Computed values

At the PBE+D3(BJ) level, CuAlI4 in No. 10 (under 1.5 GPa pressure) shows a hole mass (harmonic mean over directions) of 0.781 m_e.

According to PET-OMAD-S+D3(BJ) (machine-learned potential), ordered In0.6Al0.4As in No. 160 (biaxial ε∥ = +1%, (0001) plane) has a volume of 25.6 Å³ per atom.

At the rSCAN level, hafnium silicate in No. 115 (under 20 GPa pressure) shows a calculated band gap of 3.04 eV. As measured, HfSiO4 (amorphous) at ambient pressure has a band gap of 6.0 eV.

At the PBEsol level, ordered Sn0.5Ge0.25Si0.25N in No. 4 (using the Zn2GeSiN4 cell parameters) (remark: doubtful: the gap is so narrow that the bands may be crossed or inverted) shows a calculated smallest direct gap of 0.370 eV.

According to PW91, shandite-type Ni3Pb2Se2 in No. 166 has a volume of 19.4 Å³ per atom. In experiments on it, the volume is 18.59 Å³/atom (diffraction).

According to SevenNet-0 (machine-learned potential), TaWRh3Co3 in P-4m2 has a lowest optical phonon at the zone centre (negative if imaginary) of 71.48 cm⁻¹.

According to HSE06, CsReSe4 in No. 141 has a calculated band gap of 1.08 eV.

At the PBEsol level, LaTi2SbO6 in Cm shows a shortest distance from Sb to its first shell of neighbours of 2.182 Å and a longest distance from Sb to its first shell of neighbours of 2.182 Å.

According to PBEsol, MgPbO2 in No. 38 (biaxial ε∥ = -0.5%, (010) plane) has a longest distance from O to its first shell of neighbours of 2.188 Å and a strain normal to the (010) plane of 0.102 %.

At the PBE level, Sc2InGaO6 in R3 (-2.25% biaxial strain in the (10-10) plane, other dimensions held) shows a mean distance to the nearest neighbour of 2.005 Å, a shortest distance from Ga to its first shell of neighbours of 1.945 Å and a longest distance from Ga to its first shell of neighbours of 2.099 Å.

At the GFN1-xTB (tight binding) level, ordered Ge0.25Si0.75 in No. 11 (under 4.5 GPa pressure) shows a calculated band gap of 0.00 eV.

At the PET-MAD-S 1.6 (machine-learned potential) level, RuNiGe2 in No. 11 (biaxial ε∥ = +2.4%, (001) plane) shows an energy relative to the unstrained cell of 12.63 meV/atom and a mean in-plane stress, positive in tension of 5.666 GPa.